Computed values

| compound | space group | case | functional | remark | result | experimental value |
|---|---|---|---|---|---|---|
| tetragonal Cs2SnBrClI4 | I4mm | +3% biaxial strain in the (001) plane, other dimensions held | r²SCAN | - | energy relative to the unstrained cell 4.323 meV/atom; mean in-plane stress, positive in tension 0.546 GPa | - |
| orthorhombic TiTa2NbRu4 | Cmmm | at 8 GPa | revPBE | - | density of states within about 0.2 eV of the Fermi level 0.881 states/eV per atom | - |
| rock-salt tin antimonide | - | +3% biaxial strain in the (001) plane | r²SCAN | - | density of states within about 0.2 eV of the Fermi level 0.445 states/eV per atom; mean Fermi velocity 13.08 10⁵ m/s; energy relative to the unstrained cell 22.23 meV/atom; mean in-plane stress, positive in tension 3.718 GPa | - |
| orthorhombic InAlSb2 | Pmn21 | -1.5% biaxial strain in the (100) plane | WC | - | calculated band gap 0.45 eV | - |
| tetragonal HfZr3O8 | I-42m | -0.75% biaxial strain in the (110) plane | PET-OMat-S (machine-learned potential) | - | energy relative to the unstrained cell 1.130 meV/atom; mean in-plane stress, positive in tension -2.100 GPa | - |
| Mg2CdCaTe4 | Cm | - | GGA-PBEsol | - | energy of formation -0.82 eV per atom | - |
| monoclinic Sn5Ge4Si | Cm | - | PET-OMat-S (machine-learned potential) | - | energy of formation 0.07 eV per atom | - |
| rhombohedral Ga2TeSe | R3m | - | DFT-LDA | - | elastic constant C33 31.57 GPa; elastic constant C44 9.28 GPa; Poisson's ratio (Hill average) 0.254 | - |
| Y2Sc5AlN8 | P4/mmm | - | GGA-PBEsol | - | volume 11.7 Å³ per atom | - |
| WMo3S8 | Cm | +1.5% uniaxial strain along [001], other dimensions held | PBE+D3(BJ) | without LO-TO splitting | top optical phonon 464 cm⁻¹ | - |
| GaBSb2 | P-4m2 | - | PET-OMAD-S+D3(BJ) (machine-learned potential) | - | lowest optical phonon at the zone centre (negative if imaginary) 77.80 cm⁻¹ | - |
| MnP-type nickel monosilicide | Pnma | - | WC | - | density of states within about 0.2 eV of the Fermi level 0.257 states/eV per atom | - |
| rhombohedral VNb5C6 | R32 | at 3 GPa | GGA-PBE | - | volume 11.2 Å³ per atom | - |
| Li3Ni3AgO8 | R-3m | +3% biaxial strain in the (0001) plane | GGA-PBEsol | - | spin polarisation near the Fermi level 45.45 %; largest spin moment on one atom 0.575 μB; energy relative to the unstrained cell 13.93 meV/atom; mean in-plane stress, positive in tension 7.911 GPa | - |
| tetragonal zirconium silicon telluride | P4/nmm | -0.5% biaxial strain in the (100) plane | r²SCAN+rVV10 | - | volume 22.5 Å³ per atom | unstrained ZrSiTe (P4/nmm): volume = 21.66 Å³/atom (295 K, diffraction) |
| orthorhombic yttrium monoaluminate | Imma | at 2 GPa | GGA-PBE | - | volume 10.3 Å³ per atom | YAlO3 (P63/mmc) at ambient pressure: volume = 12.34 Å³/atom (diffraction) |
| Ni3N | P6322 | - | HSE | - | calculated band gap 0.00 eV | - |
| cubic NaBiNb2O6 | Fm-3m | - | SevenNet-l3i5 (machine-learned potential) | - | volume 13.3 Å³ per atom | - |
| Cd2SnO4 | Pbam | - | GGA-PBE | - | bulk modulus 132 GPa | - |
| orthorhombic InSc2F9 | Cmmm | - | GGA-PBEsol | - | bulk modulus 95 GPa | - |
| tetragonal PtCuAl4 | P4/mmm | at 4 GPa | GGA-PBE | - | volume 16.6 Å³ per atom | - |
| tetragonal AlCu | P4/mmm | -1.5% uniaxial strain along [110] | PET-OMat-S (machine-learned potential) | without LO-TO splitting | top optical phonon 260 cm⁻¹ | - |
| ScAg2 | I4/mmm | +0.5% uniaxial strain along [110] | PET-OMat-S (machine-learned potential) | - | volume 19.0 Å³ per atom | - |
| hexagonal trilithium antimonide | - | at 1.5 GPa | GGA-PBEsol | - | lowest optical phonon at the zone centre (negative if imaginary) 56.27 cm⁻¹; mean electronic relative permittivity 8.333 | - |